DFT results

Calculations on Ti4InAlN2 (space group P-6m2) with MACE-MPA-0 (machine-learned potential) yield an elastic modulus C44 of 89.79 GPa.
With rigid-ion Morse (force field), we obtain for Ni1 O6 Ti2 Zn1 (space group #146) an elastic modulus C44 of 53.89 GPa, a VRH Poisson's ratio of 0.301, a longitudinal sound velocity v_l (polycrystalline) of 7.376 km s⁻¹, a polycrystalline shear wave velocity of 3.938 km s⁻¹ and an elastic Debye temperature θ_D of 600.4 K.
With PET-OMat-S (machine-learned potential), we obtain for Al1 Mo2 (space group #139) an elastic modulus C44 of 76.22 GPa, a VRH Poisson's ratio of 0.316, a longitudinal sound velocity v_l (polycrystalline) of 5.995 km s⁻¹, a polycrystalline shear wave velocity of 3.112 km s⁻¹ and an elastic Debye temperature θ_D of 415.1 K.
With MACE-MPA-0 (machine-learned potential), we obtain for Bi1 Lu2 Sb1 (space group #166) an elastic modulus C44 of 45.76 GPa, a VRH Poisson's ratio of 0.264, a longitudinal sound velocity v_l (polycrystalline) of 3.234 km s⁻¹, a polycrystalline shear wave velocity of 1.831 km s⁻¹ and an elastic Debye temperature θ_D of 197.3 K.
Calculations on Co1 Ni4 Si10 (space group #139) with SevenNet-l3i5 (machine-learned potential) yield an elastic modulus C44 of 32.14 GPa.
Calculations on Au1 Cu2 In2 (space group #156) with PET-OMat-S (machine-learned potential) yield an elastic modulus C44 of 22.92 GPa.
With SevenNet-l3i5 (machine-learned potential), we obtain for ScInN2 (space group P4/mmm) an elastic modulus C44 of 92.91 GPa.
With SevenNet-l3i5 (machine-learned potential), we obtain for C1 Hf4 N4 V1 (space group #160) an elastic modulus C44 of 120.7 GPa, a VRH Poisson's ratio of 0.312, a longitudinal sound velocity v_l (polycrystalline) of 5.686 km s⁻¹, a polycrystalline shear wave velocity of 2.969 km s⁻¹ and an elastic Debye temperature θ_D of 440.2 K.
With SevenNet-l3i5 (machine-learned potential), we obtain for Ag1 Au2 Sn1 (space group #187) an elastic modulus C44 of 10.13 GPa and a VRH Poisson's ratio of 0.479.
Experimentally, unstrained Bi2 Mg3 (P-3m1) has a longitudinal speed of sound of 3.12 km/s (polycrystal, resonant ultrasound spectroscopy), a transverse speed of sound of 1.522 km/s (polycrystal, resonant ultrasound spectroscopy) and a Debye temperature of 175 K (single crystal, calorimetric, T^3 term of low-temperature heat capacity). With PET-OMat-S+D3(BJ) (machine-learned potential), we obtain for Bi2 Mg3 (space group #164) (at the lattice parameters of Mg3Sb2) an elastic modulus C44 of 24.53 GPa, a VRH Poisson's ratio of 0.379, a longitudinal sound velocity v_l (polycrystalline) of 3.501 km s⁻¹, a polycrystalline shear wave velocity of 1.546 km s⁻¹ and an elastic Debye temperature θ_D of 177.0 K.
Calculations on N8 Pb3 Si3 (space group #174) with MACE-MPA-0 (machine-learned potential) yield an elastic modulus C44 of 31.08 GPa, a VRH Poisson's ratio of 0.277, a longitudinal sound velocity v_l (polycrystalline) of 4.058 km s⁻¹, a polycrystalline shear wave velocity of 2.252 km s⁻¹ and an elastic Debye temperature θ_D of 306.7 K.
When Si (Fd-3m) is measured, the Poisson's ratio is 0.28 (298 K), the microindentation hardness is 1150 kgf/mm², or 11.28 GPa, the longitudinal speed of sound is 9 km/s (anisotropic) and the transverse speed of sound is 5.32 km/s (298 K, quasi-isotropic). When Si (diamond, Fd-3m) is measured, the Debye temperature is 645 K (300 K). Calculations on bct Si (space group #139) with Tersoff (force field) yield an elastic modulus C44 of 42.68 GPa, a VRH Poisson's ratio of 0.309, an empirically predicted hardness H_V of 5.901 GPa, a longitudinal sound velocity v_l (polycrystalline) of 8.030 km s⁻¹, a polycrystalline shear wave velocity of 4.223 km s⁻¹ and an elastic Debye temperature θ_D of 507.3 K.
With MACE-MPA-0 (machine-learned potential), we obtain for ZnHgSTe (space group P4/mmm) an elastic modulus C44 of 21.53 GPa.
With PBE+D3(BJ), we obtain for Cd1 P1 Sb1 Sn1 (space group #160) an elastic modulus C44 of 10.67 GPa.
With MACE-MPA-0 (machine-learned potential), we obtain for ordered InGa0.5Al0.5Se3 (space group #187) an elastic modulus C44 of 22.46 GPa and a VRH Poisson's ratio of 0.391.
With GGA-PBE, we obtain for L12 Pt3Ni an elastic modulus C44 of 115.5 GPa, a largest on-site spin moment of 0.753 Bohr magnetons, a VRH Poisson's ratio of 0.345, a longitudinal sound velocity v_l (polycrystalline) of 4.473 km s⁻¹, a polycrystalline shear wave velocity of 2.174 km s⁻¹ and an elastic Debye temperature θ_D of 297.7 K.
Calculations on ordered Sn0.5Ge0.5Se (space group #123) with PET-OMAD-S (machine-learned potential) yield an elastic modulus C44 of 14.02 GPa, a VRH Poisson's ratio of 0.312, a longitudinal sound velocity v_l (polycrystalline) of 4.040 km s⁻¹, a polycrystalline shear wave velocity of 2.110 km s⁻¹ and an elastic Debye temperature θ_D of 243.9 K.
With GGA-PBEsol, we obtain for Al1 Ni2 W1 (space group #225) (at the lattice parameters of TiNi2Al) an elastic modulus C44 of 119.2 GPa, a largest on-site spin moment of 0.000 Bohr magnetons and a VRH Poisson's ratio of 0.393.
Calculations on Ba1 In2 P2 (space group #194) with GGA-PBEsol yield an elastic modulus C44 of 32.58 GPa, a VRH Poisson's ratio of 0.242, a longitudinal sound velocity v_l (polycrystalline) of 4.329 km s⁻¹, a polycrystalline shear wave velocity of 2.525 km s⁻¹ and an elastic Debye temperature θ_D of 277.2 K.
With MACE-MPA-0 (machine-learned potential), we obtain for Ti3Ta3Al2C4 (space group P3m1) an elastic modulus C44 of 125.9 GPa, a VRH Poisson's ratio of 0.230, a longitudinal sound velocity v_l (polycrystalline) of 6.556 km s⁻¹, a polycrystalline shear wave velocity of 3.881 km s⁻¹ and an elastic Debye temperature θ_D of 545.3 K.
With GGA-PBEsol, we obtain for ordered In0.75Al0.25N (space group #160) an elastic modulus C44 of 49.90 GPa, a VRH Poisson's ratio of 0.321, an empirically predicted hardness H_V of 9.056 GPa, a longitudinal sound velocity v_l (polycrystalline) of 6.031 km s⁻¹, a polycrystalline shear wave velocity of 3.098 km s⁻¹ and an elastic Debye temperature θ_D of 426.6 K.
As measured, ScAl3 (Pm-3m) has a Poisson's ratio of 0.201. Calculations on L12 ScAl3 (space group #221) with r²SCAN+SOC yield an elastic modulus C44 of 80.16 GPa, a VRH Poisson's ratio of 0.175, a longitudinal sound velocity v_l (polycrystalline) of 8.032 km s⁻¹, a polycrystalline shear wave velocity of 5.039 km s⁻¹ and an elastic Debye temperature θ_D of 641.8 K.
With GGA-PBEsol, we obtain for Cd3 Cu1 (space group #221) an elastic modulus C44 of 20.19 GPa, a VRH Poisson's ratio of 0.396, a longitudinal sound velocity v_l (polycrystalline) of 3.375 km s⁻¹, a polycrystalline shear wave velocity of 1.402 km s⁻¹ and an elastic Debye temperature θ_D of 180.9 K.
With SevenNet-l3i5+D3(BJ) (machine-learned potential), we obtain for Mg2SiCO6 (space group R32) an elastic modulus C44 of 37.43 GPa, a VRH Poisson's ratio of 0.225, a longitudinal sound velocity v_l (polycrystalline) of 6.690 km s⁻¹, a polycrystalline shear wave velocity of 3.988 km s⁻¹ and an elastic Debye temperature θ_D of 608.8 K.
With MACE-MPA-0 (machine-learned potential), we obtain for SnGeSi4 (space group P3m1) an elastic modulus C44 of 31.15 GPa, a VRH Poisson's ratio of 0.298, an empirically predicted hardness H_V of 5.271 GPa, a longitudinal sound velocity v_l (polycrystalline) of 5.795 km s⁻¹, a polycrystalline shear wave velocity of 3.106 km s⁻¹ and an elastic Debye temperature θ_D of 361.9 K.
With GGA-PBE, we obtain for B2 HfPt (space group Pm-3m) an elastic modulus C44 of 49.83 GPa, a VRH Poisson's ratio of 0.415, a longitudinal sound velocity v_l (polycrystalline) of 3.706 km s⁻¹, a polycrystalline shear wave velocity of 1.412 km s⁻¹ and an elastic Debye temperature θ_D of 180.3 K.
With MACE-MPA-0 (machine-learned potential), we obtain for Br2 O5 Ru2 Sr3 (space group #139) an elastic modulus C44 of 15.91 GPa, a VRH Poisson's ratio of 0.332, a longitudinal sound velocity v_l (polycrystalline) of 4.181 km s⁻¹, a polycrystalline shear wave velocity of 2.096 km s⁻¹ and an elastic Debye temperature θ_D of 268.7 K.
Calculations on ordered Cd0.8Mg0.2Te (space group #160) with PET-MAD-S 1.6 (machine-learned potential) yield an elastic modulus C44 of 8.33 GPa, a VRH Poisson's ratio of 0.378, a longitudinal sound velocity v_l (polycrystalline) of 3.072 km s⁻¹, a polycrystalline shear wave velocity of 1.360 km s⁻¹ and an elastic Debye temperature θ_D of 139.9 K.
Calculations on Hf2Pd (space group I4/mmm) with PET-OMat-S (machine-learned potential) yield an elastic modulus C44 of 60.20 GPa, a VRH Poisson's ratio of 0.351, a longitudinal sound velocity v_l (polycrystalline) of 3.785 km s⁻¹, a polycrystalline shear wave velocity of 1.814 km s⁻¹ and an elastic Debye temperature θ_D of 225.4 K.
With SevenNet-l3i5+D3(BJ) (machine-learned potential), we obtain for ordered LiTa0.5Nb0.5O3 (space group #99) an elastic modulus C44 of 34.39 GPa.
With GGA-PBE, we obtain for K2 O6 Ta1 V1 (space group #123) an elastic modulus C44 of 106.2 GPa, a VRH Poisson's ratio of 0.224, a longitudinal sound velocity v_l (polycrystalline) of 7.820 km s⁻¹, a polycrystalline shear wave velocity of 4.665 km s⁻¹ and an elastic Debye temperature θ_D of 667.6 K.
With PET-OMAD-S (machine-learned potential), we obtain for Cd5SeTe4 (space group I4/mmm) an elastic modulus C44 of 15.65 GPa, a VRH Poisson's ratio of 0.319, a longitudinal sound velocity v_l (polycrystalline) of 3.404 km s⁻¹, a polycrystalline shear wave velocity of 1.755 km s⁻¹ and an elastic Debye temperature θ_D of 197.1 K.